DFT results

LaPt2Si in R-3m / PET-OMAD-S (machine-learned potential) / c44 15.40 GPa / Hill-averaged Poisson ratio 0.395 / speed of sound (longitudinal, polycrystalline) 3.686 km/s / transverse acoustic velocity v_T in polycrystalline form 1.537 km/s / Debye temperature Θ_D from the average sound velocity 190.8 K; vs observed: LaPt2Si (Cmcm): Debye temperature = 225 K (polycrystal, calorimetric, low-temperature specific heat)
MgHg3SSe2Te in Cm / SevenNet-l3i5+D3(BJ) (machine-learned potential) / lowest zone-centre optic mode frequency (negative when imaginary) 12.98 cm-1
Hf3In3Al2 in P-62m / HSE / compression modulus 99 GPa
MgZn2C3N6 in C2/m / r²SCAN / m_e* 0.78 m₀
Li2TiF6 in P-31m, +2.25% shear strain between [0001] and [1-100] / optB88-vdW / theoretical bandgap 4.67 eV
CaSn2Se3 in P-3m1 / MACE-MPA-0 (machine-learned potential) / lowest zone-centre optic mode frequency (negative when imaginary) 38.30 cm-1
B2 CoGa in Pm-3m, +2% biaxial strain in the (111) plane / DFT-LDA / mean density of states in a window of roughly ±0.2 eV centred on E_F 0.712 states/eV per atom / avg. Fermi velocity v_F 2.698 10⁵ m/s / E_strain 11.49 meV atom⁻¹ / half-trace of the in-plane stress tensor (compression negative) 8.176 GPa
Mg2GeO4 in Fd-3m, uniaxial ε_[001] = +3%, ε_⊥ = 0 / HSE / theoretical minimum direct energy gap 5.009 eV / E_strain 7.752 meV atom⁻¹ / uniaxial stress (tension positive) 7.981 GPa; vs observed: Mg2GeO4 (spinel, Fd-3m): optical gap = 5.1 eV (film, spectroscopic ellipsometry)
Ga5N2Sb3 in Imm2 / HSE / volume per atom 18.8 A^3/atom
magnetite (Fe3O4) in Fd-3m, +3% uniaxial strain along [001] / GGA-PBEsol (remark: doubtful) / lowest zone-centre optic mode frequency (negative when imaginary) 165.0 cm-1
Ni2CuSn in I-4m2 / GGA-PBEsol / ρ(300 K) 8.9 μΩ·cm
Mg5ZnS2Te4 in P3m1, +2.4% biaxial strain in the (0001) plane, other dimensions held / GGA-PBEsol (remark: without LO-TO splitting) / highest phonon wavenumber at q = 0 (without LO–TO splitting) 353 cm-1
MgSn4Se5 in C2/m / OFR2 (remark: doubtful: it includes the strain energy of another functional's geometry) / heat of formation -0.57 eV/atom
NaAuO2 in C2/m / TM / heat of formation -0.84 eV/atom
BaBeSbH in P3m1 / r2SCAN+D4 / m_e* 0.68 m₀
Ta2Si in I4/mcm, [100] axis strained uniaxially by +1.2% / OFR2 / volume per atom 15.9 A^3/atom
TaV in Pm-3m, 1:1 superlattice / GGA-PBEsol / theoretical bandgap 0.00 eV
Ga2SbBi in I-42d / r²SCAN / lattice parameter a 6.242 angstrom / length of lattice vector c 12.47 angstrom / mass density 6.426 g/cc / average nearest-neighbor distance 2.684 angstrom / average distance d_avg from Sb to the 4 nearest atoms 2.665 angstrom
Ti3Mn2Pd in P4/mmm / BLYP / heat of formation -0.46 eV/atom
YAgO2 in C2/m / MACE-MPA-0 (machine-learned potential) / Hill shear modulus 27.87 GPa / aggregate Young's modulus Y (VRH) 76.07 GPa / Hill-averaged Poisson ratio 0.365
zinc-blende BeTe, [001] axis strained uniaxially by -1.5% / N12-SX / theoretical minimum direct energy gap 4.328 eV; vs observed: unstrained BeTe (zinc blende, F-43m): smallest direct gap = 4.1 eV (300 K, optical reflection)
Cd2Mg5Te7 in R3m / r²SCAN / volume per atom 34.2 A^3/atom
defect stannite ZnGa2Se4 in I-42m / r²SCAN / theoretical minimum direct energy gap 1.597 eV; vs observed: band gap = 2.32 eV (defective stannite, single crystal, 298 K, optical absorption)
MoIrNiZn in I-4m2, in the TaIrNiZn lattice / LAK / mean density of states in a window of roughly ±0.2 eV centred on E_F 0.305 states/eV per atom / avg. Fermi velocity v_F 3.696 10⁵ m/s / spin polarisation near the Fermi level 48.73 % / maximum spin magnetic moment on a single atom 0.650 μB
Ru3AlNi2 in P3m1 / GGA-PBEsol / heat of formation -0.09 eV/atom
W3VCN in Imm2 / PBEsol+DMFT / highest long-lived on-site d-electron moment in the paramagnetic (PM) phase 0.163 μB / maximum equal-time d-shell moment 1.792 μB / quasiparticle mass enhancement 1.116
Ag3AsO4 in P-43n / SCAN / theoretical bandgap 0.00 eV; vs observed: band gap = 1.55 eV (powder, diffuse reflectance)
CuAu-type CuGaSe2 / PET-OMAD-S (machine-learned potential) / volume per atom 21.5 A^3/atom; vs observed: CuGaSe2 (I-42d): volume = 21.76 Å³/atom (293 K, diffraction)
PtSbTe in Pmn21 / HSEsol / theoretical bandgap 0.00 eV
PbSiCSn in R3m / AM05 / volume per atom 21.6 A^3/atom
ReWSe3Te in P3m1 / r2SCAN+D3(BJ) / mean density of states in a window of roughly ±0.2 eV centred on E_F 0.457 states/eV per atom
1T-ZrTe2 in P-3m1 / r2SCAN+D3(BJ) / mean density of states in a window of roughly ±0.4 eV centred on E_F 0.244 states/eV per atom